DFT results

- LaCuTeS (space group P21/c): HSE theoretical energy gap 1.06 eV
- In1 Sb3 Se6 (space group P2_1/m, no. 11): DD-RSH-CAM with spin-orbit coupling theoretical energy gap 0.83 eV
- La4 Pt1 Se3 (space group Cmmm, no. 65): HSE theoretical energy gap 0.00 eV
- weberite-type La3TaO7 (space group Cmcm, no. 63): HSE theoretical energy gap 4.99 eV [expt.: band gap 4.6 eV (orthorhombic weberite)]
- zinc rhodate (ZnRh2O4) (space group Fd-3m, no. 227): HSE theoretical energy gap 2.90 eV [expt.: optical gap 2.1 eV (absorption onset, p-type)]
- Cs1 Nd1 Te2 (space group R-3m, no. 166): r2SCAN+rVV10 (remark: 4f levels left out) theoretical energy gap 1.51 eV
- Cu1 In1 Mn1 Se3 (space group Cm, no. 8): HSE theoretical energy gap 1.29 eV
- Ba1 Ga3 La1 O7 (space group Cmm2, no. 35): HSE theoretical energy gap 5.09 eV
- Ag1 Cd1 Ga1 Te3 (space group Cm, no. 8): G0W0 with spin-orbit coupling theoretical energy gap 0.68 eV
- Bi1 O3 Tm1 (space group R3c, no. 161): DD-RSH-CAM (remark: 4f levels left out) theoretical energy gap 5.02 eV
- Ho1 Nb1 O6 Sr2 (space group Fm-3m, no. 225): r²SCAN (remark: 4f levels left out) theoretical energy gap 3.55 eV
- BT2 (BaTi2O5) (space group Cmce, no. 64): HSE theoretical energy gap 4.39 eV [expt.: BaTi2O5 (C2): optical gap 3.4 eV (roughly, at an unstated temperature, from the optical absorption edge, on a single crystal)]
- Pb2SnO4 (space group P42/mbc): HSE theoretical energy gap 3.23 eV
- ordered Mg0.125Cd0.875O (space group P3m1, no. 156): r²SCAN theoretical energy gap 0.49 eV
- chalcopyrite magnesium germanium diphosphide: evGW0 theoretical energy gap 2.39 eV [expt.: MgGeP2 (sphalerite, F-43m): band gap 2.0 eV]
- Ba(BF4)(PF6) (space group P-62m): HSE theoretical energy gap 10.02 eV
- Al7IrW12O48 (space group P1): HSE theoretical energy gap 3.91 eV
- Lu4 O9 Sr3 (space group R3, no. 146): r²SCAN theoretical energy gap 3.81 eV
- Hg17 Mg18 S36 Sn1 (space group C2, no. 5): r2SCANh theoretical energy gap 1.06 eV
- Au2 Ba1 Se2 (space group I4_1/amd, no. 141): HSE theoretical energy gap 2.32 eV
- Br4 Mg1 Na2 (space group Cmmm, no. 65): HSE theoretical energy gap 5.48 eV
- Ca1 Cu2 O4 (space group I4_1/a, no. 88): HSE theoretical energy gap 2.27 eV
- GaSb (space group I4/mmm): HSE theoretical energy gap 0.00 eV [expt.: GaSb (cubic, F-43m): band gap 0.72 eV (300 K)]
- Ag1 S1 Sb1 (space group Pnma, no. 62): HSE theoretical energy gap 0.76 eV